Computed values

When HfTaCN [Pmn2$_1$] is calculated with PBEsol, the density is 13.88 g/cm³ and the mean distance to the nearest neighbour is 2.227 Å. When SiC [P6$_3$/mmc] is calculated with LDA, the density is 4.075 g/cm³, the mean distance to the nearest neighbour is 2.014 Å, the lattice constant a is 2.833 Å, the lattice constant c is 4.702 Å and the shortest distance from Si to another atom is 2.014 Å. Experimentally, SiC (α, P63mc) has a density of 3.18 g/cm³ (single crystal, whisker). We ran PBE on CaSc$_2$HfO$_6$ [P4/mmm] and found that its density is 5.338 g/cm³, its mean distance to the nearest neighbour is 2.134 Å, its lattice constant a is 3.925 Å, its lattice constant c is 8.166 Å and its mean distance from the Ca site to its 4 nearest neighbours is 2.776 Å. When Sn2SiC [Cm] is calculated with r2SCAN, the density is 5.825 g/cm³, the mean distance to the nearest neighbour is 2.198 Å, the lattice constant a is 17.49 Å, the lattice constant b is 3.220 Å, the lattice constant c is 5.670 Å and the β of the conventional cell is 97.72 °. We ran r2SCAN on HfReSi [P$\bar{6}$2m] and found that its density is 13.89 g/cm³, its mean distance to the nearest neighbour is 2.574 Å, its lattice constant a is 6.934 Å, its lattice constant c is 3.383 Å and its mean distance from the Re site to its 12 nearest neighbours is 2.834 Å. Experiment gives HfReSi (P-62m) a = 6.924, c = 3.389 Å (X-ray powder diffraction). When TaWRh$_3$Cu [R3m] is calculated with LDA, the density is 14.48 g/cm³, the mean distance to the nearest neighbour is 2.530 Å, the lattice constant a is 5.061 Å, the lattice constant c is 11.43 Å and the mean distance from the Rh site to its 6 nearest neighbours is 2.487 Å. We ran r2SCAN on HfZrTa2O8 [Pm] and found that its density is 9.512 g/cm³, its mean distance to the nearest neighbour is 2.068 Å, its lattice constant a is 5.395 Å, its lattice constant b is 3.300 Å, its lattice constant c is 7.799 Å and its β of the conventional cell is 107.2 °. When TiSiO$_4$ [F$\bar{4}$3m] (started as I-4) is calculated with PBEsol, the density is 1.880 g/cm³, the mean distance to the nearest neighbour is 1.655 Å, the lattice constant a is 7.908 Å and the shortest distance from Ti to another atom is 1.797 Å. When Ta$_3$Co$_3$Ge$_2$Si [P$\bar{6}$] is calculated with PBEsol, the density is 12.21 g/cm³, the mean distance to the nearest neighbour is 2.424 Å, the lattice constant a is 6.193 Å, the lattice constant c is 3.657 Å and the mean distance from the Ta site to its 15 nearest neighbours is 2.866 Å. When ZnS$_3$ [P$\bar{4}$m2] is calculated with PBEsol, the density is 3.876 g/cm³, the mean distance to the nearest neighbour is 2.338 Å, the lattice constant a is 4.405 Å, the lattice constant c is 3.568 Å and the mean distance from the Zn site to its 6 nearest neighbours is 2.748 Å. When HfNbZr$_2$O$_8$ [I$\bar{4}$2m] is calculated with PBEsol, the density is 7.398 g/cm³, the mean distance to the nearest neighbour is 2.033 Å, the lattice constant a is 5.045 Å, the lattice constant c is 10.26 Å and the mean distance from the Nb site to its 4 nearest neighbours is 1.972 Å. When PbZnSe2 [P3m1] is calculated with rVV10, the density is 5.825 g/cm³, the mean distance to the nearest neighbour is 2.614 Å, the lattice constant a is 4.137 Å, the lattice constant c is 8.279 Å and the mean distance from the Se site to its first shell of neighbours is 2.670 Å. We ran PBEsol on MgCdGa$_4$O$_8$ [F$\bar{4}$3m] (+2% uniaxial strain along [110]) and found that its density is 5.819 g/cm³, its mean distance to the nearest neighbour is 2.003 Å, its shortest distance from Cd to its first shell of neighbours is 2.109 Å, its longest distance from Cd to its first shell of neighbours is 2.110 Å and its mean transverse strain is -0.658 %. We ran PBE on MgAl$_2$HfO$_6$ [R32] and found that its density is 6.038 g/cm³, its mean distance to the nearest neighbour is 1.927 Å, its lattice constant a is 5.158 Å, its lattice constant c is 12.63 Å and its mean distance from the Mg site to its 3 nearest neighbours is 2.016 Å. When S [P3$_1$21] is calculated with PBE, the density is 1.549 g/cm³, the mean distance to the nearest neighbour is 2.078 Å, the lattice constant a is 5.190 Å, the lattice constant c is 4.419 Å and the mean distance from the S site to its 2 nearest neighbours is 2.078 Å. In the lab, S (Fddd) shows a density of 2.06 g/cm³ (293 K). When Tl$_2$Y$_2$S$_3$O [Pm] is calculated with r2SCAN, the density is 5.880 g/cm³, the mean distance to the nearest neighbour is 2.622 Å, the lattice constant a is 6.705 Å, the lattice constant b is 3.850 Å, the lattice constant c is 7.988 Å and the β of the conventional cell is 106.9 °.